Relaxed structures from a DFT study of Mn on Al's site in AlAs (F-43m)

They can include metastable forms and reference structures, such as a clean host or a free molecule. Learned potentials proposed many of the starting structures, and made any amorphous part.

A periodic cell (Al26As27Mn, net moment 4 μB), relaxed in HSE06:
54
Lattice="-8.5181 0 8.5181 0 8.5181 8.5181 -8.5181 8.5181 0" pbc="T T T"
Al -5.659 5.658 0.018
Mn -8.511 8.503 0.007
Al -2.82 0.037 2.823
Al -5.673 2.831 2.844
Al -8.5 5.656 2.864
As -4.26 4.261 4.258
As -7.087 7.106 4.255
As -9.921 9.949 4.256
Al -5.698 0.036 5.694
Al -8.541 2.847 5.692
Al -2.846 2.83 5.673
Al -11.352 5.686 5.686
Al -5.681 5.681 5.682
Al -0.02 5.658 5.655
Al -8.51 8.516 5.676
As -7.1 4.263 7.099
As -9.936 7.111 7.101
As -4.253 7.106 7.086
As -12.784 9.948 7.114
As -7.092 9.943 7.094
As -9.942 12.762 7.093
Al -11.34 2.846 8.496
Al -5.692 2.85 8.539
Al -8.518 5.681 8.518
Al -2.857 5.66 8.497
Al -11.364 8.515 8.525
Al -5.673 8.515 8.511
Al -8.518 11.348 8.518
As -9.936 4.263 9.937
As -12.785 7.107 9.949
As -7.1 7.111 9.935
As -9.945 9.942 9.942
As -4.253 9.948 9.921
As -12.78 12.783 9.943
As -7.095 12.764 9.942
As -15.6 9.959 9.96
As -9.958 15.531 9.963
Al -8.496 2.852 11.348
Al -11.357 5.681 11.353
Al -5.682 5.689 11.353
Al -8.526 8.516 11.361
Al -14.199 8.551 11.358
Al -11.364 11.359 11.366
As -9.95 7.105 12.779
As -12.774 9.938 12.78
As -7.115 9.949 12.779
As -15.608 12.783 12.773
As -9.944 12.781 12.784
As -12.775 15.632 12.778
Al -11.349 8.55 14.202
Al -14.187 11.359 14.191
As -9.948 9.953 15.601
As -12.77 12.781 15.613
As -15.597 15.531 15.591

A periodic cell (Al26As27Mn, charge -1, net moment 5 μB), relaxed in HSE06:
54
Lattice="-8.5181 0 8.5181 0 8.5181 8.5181 -8.5181 8.5181 0" pbc="T T T"
As -7.1 7.103 4.247
As -9.94 9.945 4.25
As -4.26 4.266 4.258
Al -5.682 5.69 5.681
Al -8.519 8.52 5.67
Al -11.353 11.359 5.683
As -7.095 4.258 7.095
As -9.939 7.1 7.097
As -4.248 7.102 7.099
As -12.786 9.946 7.095
As -7.096 9.942 7.096
As -9.937 12.792 7.099
Al -8.518 5.67 8.519
Al -11.367 8.519 8.517
Al -5.669 8.519 8.52
Al -14.207 11.351 8.543
Al -8.518 11.366 8.518
Al -11.355 14.2 8.546
Mn -8.514 17.015 8.522
As -9.941 4.258 9.942
As -12.788 7.103 9.937
As -7.096 7.1 9.94
As -9.94 9.942 9.94
As -4.25 9.945 9.941
As -12.78 12.774 9.931
As -7.099 12.793 9.937
As -15.591 9.97 9.964
As -9.974 15.584 9.974
Al -14.205 8.549 11.349
Al -17.011 11.351 11.347
Al -11.354 5.69 11.354
Al -8.517 8.519 11.367
Al -11.364 11.361 11.368
Al -5.684 11.358 11.353
Al -14.192 14.186 11.362
Al -8.546 14.2 11.356
Al -11.353 17.012 11.354
As -9.937 7.103 12.788
As -12.775 9.93 12.779
As -7.095 9.944 12.786
As -15.623 12.774 12.775
As -9.929 12.773 12.783
As -12.777 15.622 12.778
Al -11.346 8.548 14.209
Al -8.542 11.348 14.21
Al -14.187 11.36 14.19
Al -17.009 14.2 14.199
Al -11.361 14.186 14.193
Al -14.2 17.012 14.201
As -9.959 9.966 15.595
As -12.771 12.773 15.625
As -15.581 15.584 15.58
Al -11.344 11.348 17.012
Al -14.198 14.2 17.008

A periodic cell (Al26As27Mn, charge +4), relaxed in HSE06:
54
Lattice="-8.5181 0 8.5181 0 8.5181 8.5181 -8.5181 8.5181 0" pbc="T T T"
Al -5.666 5.671 0.036
Al -2.841 2.859 0.065
Al -0.058 2.857 2.847
Al -2.864 0.054 2.864
Al -5.673 2.866 2.853
Al -8.479 5.667 2.858
As -4.256 4.27 4.262
As -7.105 7.1 4.26
As -9.945 9.936 4.272
Al -5.658 0.034 5.66
Al -8.457 2.848 5.674
Al -2.849 2.859 5.678
Al -11.351 5.677 5.678
Al -5.674 5.707 5.671
Al -0.036 5.671 5.669
Al -8.532 8.546 5.685
Al -5.688 11.37 5.685
As -7.095 4.275 7.092
As -9.938 7.069 7.092
As -4.266 7.105 7.099
As -12.762 9.926 7.09
As -7.107 9.914 7.106
As -9.934 12.761 7.098
Al -5.673 2.848 8.453
Al -8.511 5.705 8.516
Al -2.864 5.663 8.464
Al -11.351 8.533 8.504
Al -5.686 8.547 8.532
Al -8.522 11.376 8.523
Mn -8.521 16.995 8.533
As -15.721 9.872 9.842
As -9.937 4.286 9.943
As -12.779 7.097 9.937
As -7.089 7.073 9.939
As -9.929 9.9 9.931
As -4.274 9.937 9.947
As -12.779 12.75 9.935
As -7.101 12.76 9.939
As -9.886 15.68 9.871
Al -11.345 11.365 11.344
Al -11.359 5.709 11.364
Al -5.68 5.675 11.352
Al -14.2 8.523 11.353
Al -8.499 8.535 11.352
As -9.93 7.101 12.78
As -12.776 9.936 12.78
As -7.088 9.929 12.765
As -9.937 12.745 12.781
As -15.612 12.76 12.773
As -12.77 15.588 12.769
Al -11.349 8.519 14.201
As -12.771 12.752 15.614
As -9.839 9.855 15.739
As -15.671 15.684 15.674

A periodic cell (Al26As27Mn, charge -2, net moment 4 μB), relaxed in HSE06:
54
Lattice="-8.5181 0 8.5181 0 8.5181 8.5181 -8.5181 8.5181 0" pbc="T T T"
As -7.1 7.101 4.242
As -4.26 4.26 4.259
As -9.936 9.945 4.251
Al -11.353 5.67 5.683
Al -5.684 5.688 5.68
Al -8.512 8.514 5.67
Al -11.349 11.348 5.686
As -7.094 4.266 7.091
As -9.936 7.11 7.102
As -4.243 7.099 7.099
As -12.788 9.941 7.1
As -7.093 9.945 7.091
As -9.934 12.786 7.101
Mn -8.514 0.009 8.521
Al -8.517 5.671 8.52
Al -11.363 8.514 8.524
Al -5.672 8.514 8.511
Al -14.209 11.358 8.543
Al -8.518 11.35 8.518
Al -11.343 14.192 8.545
As -9.942 4.265 9.945
As -12.794 7.101 9.937
As -7.098 7.111 9.936
As -9.943 9.944 9.946
As -4.25 9.941 9.937
As -12.779 12.781 9.937
As -7.101 12.786 9.933
As -15.584 9.983 9.97
As -9.962 15.585 9.963
Al -14.211 8.542 11.348
Al -5.688 11.348 11.35
Al -17.01 11.356 11.349
Al -8.544 14.193 11.346
Al -11.343 17.008 11.349
Al -11.353 5.688 11.355
Al -8.523 8.512 11.368
Al -11.359 11.357 11.369
Al -14.2 14.189 11.356
As -9.937 7.1 12.794
As -12.775 9.93 12.778
As -7.099 9.943 12.785
As -15.619 12.784 12.771
As -9.932 12.784 12.785
As -12.776 15.624 12.777
Al -11.342 8.541 14.208
Al -14.192 11.357 14.188
Al -8.543 11.354 14.207
Al -17.009 14.193 14.207
Al -14.21 17.006 14.205
As -9.967 9.979 15.587
As -12.773 12.78 15.621
As -15.593 15.585 15.59
Al -11.343 11.354 17.012
Al -14.211 14.193 17.009

A periodic cell (Al26As27Mn, charge +4, net moment 2 μB), relaxed in HSE06:
54
Lattice="-8.5181 0 8.5181 0 8.5181 8.5181 -8.5181 8.5181 0" pbc="T T T"
Al -5.649 5.654 0.044
Al -2.848 2.857 0.069
Al -5.674 2.862 2.847
Al -2.869 0.048 2.866
Al -0.058 2.856 2.851
Al -8.48 5.655 2.863
As -7.104 7.103 4.25
As -4.257 4.274 4.26
As -9.947 9.934 4.271
Al -5.648 0.047 5.652
Al -8.458 2.856 5.671
Al -2.843 2.858 5.673
Al -11.347 5.666 5.686
Al -5.677 5.72 5.674
Al -0.044 5.656 5.655
Al -8.53 8.539 5.683
Al -5.688 11.36 5.686
As -7.092 4.28 7.091
As -9.943 7.074 7.093
As -4.257 7.108 7.1
As -12.759 9.934 7.088
As -7.105 9.915 7.102
As -9.938 12.761 7.096
Al -5.665 2.857 8.451
Al -8.517 5.704 8.519
Al -2.869 5.654 8.467
Al -11.349 8.539 8.506
Al -5.687 8.54 8.53
Al -8.519 11.375 8.518
Mn -8.51 16.99 8.526
As -9.941 4.28 9.947
As -12.78 7.103 9.936
As -7.093 7.077 9.943
As -9.932 9.915 9.934
As -4.277 9.935 9.948
As -15.601 9.984 9.947
As -12.781 12.751 9.94
As -7.099 12.76 9.939
As -9.994 15.564 9.985
Al -11.357 5.721 11.363
Al -5.688 5.668 11.351
Al -14.19 8.535 11.363
Al -8.505 8.539 11.352
Al -11.348 11.36 11.351
As -9.933 7.109 12.787
As -12.778 9.934 12.777
As -7.09 9.934 12.766
As -9.936 12.746 12.784
As -15.617 12.752 12.775
As -12.775 15.579 12.778
Al -11.364 8.539 14.192
As -9.945 9.974 15.614
As -12.769 12.743 15.617
As -15.562 15.565 15.567

A periodic cell (Al26As27Mn, charge +2, net moment 4 μB), relaxed in HSE06:
54
Lattice="-8.5181 0 8.5181 0 8.5181 8.5181 -8.5181 8.5181 0" pbc="T T T"
Al -5.652 5.684 0.031
Al -0.012 2.832 2.842
Al -5.682 2.86 2.835
Al -2.861 0.064 2.859
Al -8.491 5.682 2.869
Al -5.644 8.511 2.875
As -4.258 4.257 4.26
As -7.089 7.096 4.279
As -9.933 9.941 4.279
Al -5.66 0.065 5.656
Al -2.833 2.86 5.684
Al -11.35 5.683 5.687
Al -5.685 5.67 5.689
Al -8.516 8.523 5.692
Al -5.684 11.366 5.686
As -7.109 4.233 7.099
As -9.934 7.086 7.104
As -4.275 7.104 7.087
As -12.757 9.941 7.103
As -7.103 9.941 7.103
As -9.933 12.79 7.101
Mn -8.517 0.004 8.521
Al -5.679 2.83 8.501
Al -8.518 5.672 8.518
Al -2.859 5.692 8.482
Al -11.345 8.523 8.521
Al -5.689 8.526 8.518
Al -8.516 11.378 8.52
As -9.934 4.233 9.928
As -12.758 7.096 9.948
As -7.104 7.089 9.931
As -9.933 9.942 9.933
As -4.274 9.946 9.929
As -12.779 12.771 9.937
As -7.1 12.789 9.938
As -15.562 9.912 9.996
As -9.985 15.577 10.002
Al -5.689 5.685 11.347
Al -8.518 8.527 11.346
Al -11.346 5.67 11.351
Al -11.351 11.366 11.352
As -9.947 7.103 12.76
As -7.107 9.947 12.761
As -12.777 9.952 12.778
As -15.616 12.772 12.776
As -9.94 12.772 12.777
As -12.778 15.605 12.776
Al -8.55 5.691 14.174
Al -11.378 8.53 14.175
Al -8.531 11.349 14.196
As -9.975 9.912 15.573
As -12.776 12.771 15.616
As -15.555 15.578 15.566
Al -11.354 11.347 17.027

A periodic cell (Al26As27Mn, charge +2, net moment 2 μB), relaxed in DD-RSH-CAM with forces of up to 0.12 eV/Å left:
54
Lattice="-8.5181 0 8.5181 0 8.5181 8.5181 -8.5181 8.5181 0" pbc="T T T"
Al -5.662 5.661 0.045
Al -0.038 2.847 2.844
Al -5.665 2.852 2.834
Al -2.861 0.051 2.86
Al -8.484 5.646 2.896
Al -5.661 8.528 2.875
As -4.258 4.265 4.26
As -7.097 7.103 4.279
As -9.94 9.943 4.275
Al -0.046 5.658 5.631
Al -5.656 0.052 5.654
Al -8.493 2.841 5.676
Al -2.848 2.85 5.682
Al -11.35 5.674 5.69
Al -5.673 5.69 5.686
Al -8.528 8.526 5.692
Al -5.692 11.362 5.682
As -7.094 4.259 7.102
As -9.945 7.09 7.106
As -4.253 7.113 7.087
As -12.771 9.945 7.106
As -7.104 9.933 7.103
As -9.932 12.773 7.091
Al -5.678 2.846 8.508
Al -8.517 5.686 8.517
Al -2.852 5.67 8.471
Al -11.36 8.526 8.52
Al -5.674 8.534 8.516
Al -8.519 11.364 8.519
Mn -8.515 17.022 8.527
As -9.947 4.259 9.927
As -12.784 7.106 9.948
As -7.093 7.092 9.928
As -9.937 9.931 9.933
As -4.258 9.95 9.925
As -12.764 12.78 9.944
As -7.108 12.77 9.949
As -15.548 9.988 10.026
As -10.013 15.51 10.055
Al -11.358 5.688 11.348
Al -5.688 5.679 11.345
Al -8.508 8.529 11.342
Al -11.345 11.358 11.356
As -9.946 7.11 12.759
As -7.096 9.944 12.76
As -12.78 9.957 12.779
As -15.614 12.767 12.761
As -9.943 12.755 12.801
As -12.776 15.597 12.777
Al -11.364 8.55 14.171
As -15.528 15.512 15.508
As -9.979 9.972 15.551
As -12.793 12.779 15.614
Al -11.35 11.362 17.018

A periodic cell (Al26As27Mn, charge +1, net moment 3 μB), relaxed in DD-RSH-CAM:
54
Lattice="-8.5181 0 8.5181 0 8.5181 8.5181 -8.5181 8.5181 0" pbc="T T T"
Al -5.642 5.669 0.035
Al -0.018 2.837 2.843
Al -5.684 2.853 2.834
Al -2.833 5.663 2.837
Al -2.859 0.063 2.855
Al -8.487 5.667 2.878
Al -5.643 8.505 2.875
As -4.258 4.258 4.26
As -7.09 7.106 4.278
As -9.931 9.943 4.279
Al -0.037 5.679 5.647
Al -5.664 0.064 5.658
Al -2.833 2.853 5.683
Al -11.349 5.683 5.688
Al -5.683 5.664 5.683
Al -8.514 8.515 5.694
Al -5.68 11.359 5.684
As -7.108 4.249 7.097
As -9.934 7.097 7.103
As -4.279 7.11 7.086
As -12.757 9.944 7.103
As -7.098 9.95 7.099
As -9.931 12.79 7.103
Mn -8.517 0.003 8.52
Al -5.677 2.836 8.494
Al -8.517 5.67 8.518
Al -2.868 5.68 8.476
Al -11.343 8.516 8.523
Al -5.691 8.517 8.516
Al -2.838 11.347 8.516
Al -8.516 11.361 8.52
As -9.936 4.25 9.929
As -12.756 7.105 9.947
As -7.104 7.099 9.931
As -4.277 9.948 9.928
As -9.937 9.95 9.938
As -12.783 12.776 9.941
As -7.103 12.79 9.934
As -15.535 9.963 10.022
As -10.016 15.533 10.032
Al -5.691 5.687 11.346
Al -8.52 8.517 11.345
Al -11.352 11.359 11.356
As -9.949 7.111 12.758
As -7.108 9.95 12.759
As -12.774 9.955 12.78
As -15.613 12.777 12.772
As -9.942 12.776 12.784
As -12.778 15.615 12.776
Al -11.375 8.522 14.179
Al -8.526 11.349 14.195
As -15.523 15.532 15.536
As -9.995 9.955 15.555
As -12.769 12.775 15.614

A periodic cell (Al26As27Mn, net moment 4 μB), relaxed in DD-RSH-CAM:
54
Lattice="-8.5181 0 8.5181 0 8.5181 8.5181 -8.5181 8.5181 0" pbc="T T T"
Al -5.652 5.653 0.017
Al -2.831 0.04 2.833
Al -5.673 2.831 2.844
Al -8.501 5.652 2.87
As -4.26 4.261 4.258
As -7.086 7.105 4.255
As -9.921 9.95 4.257
Al -0.018 5.654 5.649
Al -5.688 0.039 5.685
Al -2.847 2.831 5.673
Al -11.35 5.688 5.687
Al -5.681 5.681 5.681
Al -8.509 8.515 5.675
As -7.1 4.262 7.098
As -9.934 7.113 7.103
As -4.254 7.105 7.085
As -12.783 9.949 7.114
As -7.093 9.942 7.095
As -9.943 12.762 7.092
Al -11.347 2.852 8.496
Al -5.685 2.857 8.54
Al -8.518 5.68 8.518
Al -2.864 5.655 8.498
Al -11.365 8.515 8.526
Al -5.672 8.515 8.51
Al -8.518 11.349 8.518
Mn -8.511 17.019 8.525
As -9.936 4.263 9.938
As -7.102 7.112 9.933
As -9.944 9.941 9.941
As -4.255 9.949 9.921
As -12.78 12.783 9.948
As -7.094 12.763 9.943
As -12.784 7.106 9.95
As -15.575 9.982 9.984
As -9.995 15.505 9.998
Al -11.357 5.68 11.354
Al -5.684 5.691 11.351
Al -8.526 8.515 11.362
Al -14.193 8.551 11.364
Al -17.012 11.376 11.354
Al -11.362 11.359 11.365
As -9.951 7.104 12.778
As -12.774 9.942 12.78
As -7.115 9.95 12.778
As -15.604 12.783 12.773
As -9.948 12.781 12.784
As -12.775 15.624 12.778
Al -11.356 8.549 14.196
Al -14.188 11.359 14.192
Al -8.542 11.371 14.204
As -9.973 9.976 15.578
As -12.77 12.78 15.608
As -15.561 15.505 15.556

A periodic cell (Al26As27Mn, charge -1, net moment 5 μB), relaxed in DD-RSH-CAM:
54
Lattice="-8.5181 0 8.5181 0 8.5181 8.5181 -8.5181 8.5181 0" pbc="T T T"
As -7.099 7.103 4.248
As -4.26 4.267 4.258
As -9.941 9.946 4.25
Al -5.682 5.689 5.681
Al -8.519 8.519 5.67
Al -11.353 11.359 5.682
As -7.094 4.26 7.094
As -9.939 7.101 7.098
As -4.249 7.102 7.099
As -12.785 9.946 7.095
As -7.097 9.942 7.097
As -9.938 12.791 7.098
Al -8.518 5.67 8.519
Al -11.367 8.519 8.517
Al -5.669 8.519 8.52
Al -14.2 11.358 8.541
Al -8.518 11.365 8.518
Al -11.361 14.194 8.545
Mn -8.514 17.016 8.522
As -9.942 4.259 9.942
As -12.787 7.103 9.937
As -7.096 7.101 9.939
As -9.939 9.942 9.939
As -4.251 9.945 9.942
As -12.78 12.774 9.935
As -7.099 12.793 9.937
As -15.57 9.992 9.984
As -9.995 15.564 9.995
Al -11.355 5.69 11.355
Al -14.199 8.547 11.355
Al -8.516 8.519 11.367
Al -17.013 11.358 11.354
Al -11.363 11.359 11.366
Al -5.684 11.359 11.353
Al -14.193 14.187 11.361
Al -8.545 14.193 11.362
Al -11.36 17.013 11.361
As -9.937 7.102 12.787
As -12.775 9.934 12.779
As -7.095 9.945 12.785
As -15.619 12.774 12.775
As -9.933 12.773 12.783
As -12.777 15.617 12.778
Al -11.352 8.546 14.202
Al -14.188 11.359 14.191
Al -8.54 11.355 14.203
Al -17.009 14.194 14.193
Al -11.36 14.187 14.194
Al -14.193 17.013 14.194
As -9.98 9.987 15.574
As -12.771 12.773 15.621
As -15.56 15.564 15.559
Al -11.351 11.355 17.014
Al -14.192 14.193 17.009

A periodic cell (Al26As27Mn, charge +4), relaxed in DD-RSH-CAM:
54
Lattice="-8.5181 0 8.5181 0 8.5181 8.5181 -8.5181 8.5181 0" pbc="T T T"
Al -5.668 2.87 2.836
Al -5.676 8.498 2.838
Al -8.509 11.348 2.84
Al -2.859 0.043 2.86
As -4.247 4.263 4.261
As -7.113 7.084 4.286
As -9.948 9.953 4.264
Al -5.643 0.031 5.676
Al -2.826 2.876 5.685
Al -5.68 5.677 5.664
Al -8.54 8.537 5.651
Al -5.715 11.372 5.658
As -7.095 4.221 7.095
As -9.939 7.078 7.12
As -4.281 7.093 7.099
As -12.752 9.945 7.087
As -7.127 9.932 7.131
As -9.939 12.805 7.101
Al -14.198 5.696 8.517
Al -8.493 5.673 8.496
Al -2.844 5.714 8.514
Mn -17.021 8.541 8.534
Al -11.355 8.534 8.494
Al -5.682 8.532 8.511
Al -14.185 11.345 8.507
Al -2.839 11.337 8.519
Al -8.54 11.391 8.501
As -9.917 4.226 9.929
As -7.1 7.077 9.942
As -15.612 9.881 9.931
As -4.278 9.937 9.941
As -12.781 12.767 9.93
As -9.955 15.666 9.937
As -12.751 7.077 9.971
As -9.941 9.927 9.97
As -7.11 12.788 9.966
Al -11.314 5.67 11.345
Al -8.495 8.528 11.35
Al -11.375 11.368 11.343
Al -8.561 14.221 11.347
Al -14.183 14.205 11.355
As -9.928 7.097 12.79
As -12.801 9.936 12.797
As -7.072 9.929 12.767
As -15.627 12.784 12.769
As -9.939 12.751 12.797
As -12.773 15.604 12.773
Al -11.386 8.523 14.172
Al -8.509 11.329 14.187
Al -17.018 14.232 14.216
Al -11.366 14.196 14.182
As -9.917 9.863 15.629
As -12.783 12.748 15.631
As -15.585 15.655 15.623

A periodic cell (Al26As27Mn, charge -2, net moment 4 μB), relaxed in DD-RSH-CAM with forces of up to 0.11 eV/Å left:
54
Lattice="-8.5181 0 8.5181 0 8.5181 8.5181 -8.5181 8.5181 0" pbc="T T T"
As -7.097 7.103 4.245
As -4.259 4.261 4.259
As -9.936 9.945 4.254
Al -11.353 5.672 5.683
Al -5.683 5.685 5.679
Al -8.512 8.512 5.67
Al -11.351 11.349 5.685
As -7.094 4.267 7.092
As -9.935 7.111 7.102
As -4.245 7.1 7.096
As -12.785 9.942 7.1
As -7.094 9.944 7.093
As -9.935 12.785 7.1
Mn -8.514 0.006 8.521
Al -8.517 5.673 8.52
Al -11.364 8.512 8.525
Al -5.672 8.512 8.511
Al -8.518 11.349 8.518
Al -14.198 11.365 8.54
Al -11.354 14.185 8.541
As -9.942 4.267 9.944
As -12.791 7.102 9.939
As -7.098 7.113 9.935
As -9.941 9.942 9.944
As -4.252 9.942 9.937
As -12.778 12.781 9.942
As -7.101 12.785 9.934
As -15.562 10.006 9.991
As -9.987 15.564 9.987
Al -11.354 5.685 11.357
Al -5.682 5.672 11.355
Al -14.201 8.541 11.357
Al -8.523 8.511 11.368
Al -5.686 11.349 11.352
Al -17.013 11.363 11.359
Al -11.358 11.353 11.367
Al -8.541 14.186 11.357
Al -11.353 17.012 11.358
As -9.94 7.101 12.792
As -12.775 9.937 12.778
As -7.099 9.943 12.782
As -15.614 12.783 12.774
As -9.938 12.783 12.783
As -12.776 15.619 12.777
Al -11.351 8.54 14.2
Al -14.193 11.353 14.19
Al -8.54 11.361 14.198
Al -17.013 14.186 14.197
Al -14.199 17.011 14.196
As -9.988 10.001 15.566
As -12.774 12.779 15.616
As -15.568 15.564 15.566
Al -11.353 11.361 17.016
Al -14.2 14.186 17.012

A periodic cell (Al26As27Mn, charge +4, net moment 2 μB), relaxed in DD-RSH-CAM:
54
Lattice="-8.5181 0 8.5181 0 8.5181 8.5181 -8.5181 8.5181 0" pbc="T T T"
Al -5.644 5.651 0.045
Al -2.849 2.857 0.073
Al -5.677 2.862 2.845
Al -2.869 0.047 2.867
Al -0.06 2.857 2.853
Al -8.479 5.652 2.868
As -7.104 7.105 4.25
As -4.257 4.271 4.26
As -9.946 9.932 4.272
Al -5.648 0.047 5.652
Al -8.455 2.857 5.669
Al -2.84 2.857 5.675
Al -11.345 5.667 5.687
Al -5.676 5.724 5.672
Al -0.045 5.655 5.652
Al -8.529 8.537 5.684
Al -5.688 11.357 5.685
As -7.091 4.282 7.091
As -9.943 7.075 7.092
As -4.256 7.112 7.099
As -12.758 9.932 7.088
As -7.104 9.919 7.1
As -9.936 12.761 7.099
Al -5.664 2.857 8.449
Al -8.517 5.706 8.518
Al -2.873 5.653 8.467
Al -11.347 8.537 8.507
Al -5.689 8.54 8.528
Al -8.518 11.369 8.518
Mn -8.51 16.994 8.526
As -9.941 4.282 9.949
As -12.779 7.106 9.935
As -7.092 7.077 9.944
As -9.934 9.918 9.935
As -4.279 9.932 9.949
As -12.784 12.75 9.939
As -7.1 12.761 9.937
As -15.559 10.021 9.99
As -10.034 15.52 10.028
Al -11.358 5.725 11.364
Al -5.69 5.668 11.35
Al -14.186 8.538 11.367
Al -8.506 8.539 11.35
Al -11.349 11.357 11.351
As -9.934 7.113 12.788
As -12.78 9.937 12.774
As -7.089 9.931 12.764
As -9.936 12.744 12.786
As -15.618 12.752 12.774
As -12.775 15.579 12.778
Al -11.371 8.547 14.185
As -15.52 15.52 15.526
As -9.986 10.011 15.572
As -12.765 12.741 15.616

A periodic cell (Al26As27Mn, charge +2, net moment 4 μB), relaxed in DD-RSH-CAM:
54
Lattice="-8.5181 0 8.5181 0 8.5181 8.5181 -8.5181 8.5181 0" pbc="T T T"
Al -5.646 5.677 0.033
Al -0.016 2.838 2.841
Al -5.683 2.858 2.835
Al -2.862 0.067 2.859
Al -8.489 5.675 2.875
Al -5.646 8.513 2.873
As -4.257 4.256 4.26
As -7.092 7.1 4.277
As -9.931 9.941 4.278
Al -5.66 0.068 5.655
Al -2.832 2.857 5.685
Al -11.35 5.683 5.687
Al -5.684 5.675 5.686
Al -0.035 5.685 5.651
Al -8.516 8.523 5.694
Al -5.683 11.367 5.684
As -7.107 4.241 7.096
As -9.934 7.086 7.103
As -4.276 7.106 7.088
As -12.757 9.941 7.104
As -7.101 9.944 7.101
As -9.933 12.787 7.102
Al -5.68 2.837 8.496
Al -8.518 5.672 8.518
Al -2.865 5.686 8.479
Al -11.343 8.523 8.521
Al -5.69 8.526 8.518
Al -8.516 11.374 8.52
Mn -8.516 17.028 8.521
As -9.937 4.24 9.93
As -12.758 7.099 9.946
As -7.104 7.089 9.931
As -9.935 9.945 9.935
As -4.274 9.947 9.927
As -12.783 12.768 9.936
As -7.101 12.787 9.936
As -15.537 9.954 10.021
As -10.024 15.531 10.039
Al -5.691 5.685 11.346
Al -8.518 8.527 11.345
Al -11.348 5.675 11.353
Al -11.352 11.366 11.354
As -9.946 7.106 12.761
As -12.776 9.949 12.779
As -7.11 9.947 12.761
As -15.618 12.769 12.773
As -9.938 12.769 12.781
As -12.779 15.607 12.776
Al -11.374 8.533 14.179
Al -8.53 11.353 14.199
As -15.516 15.531 15.528
As -9.993 9.945 15.556
As -12.772 12.768 15.618
Al -11.352 11.351 17.029
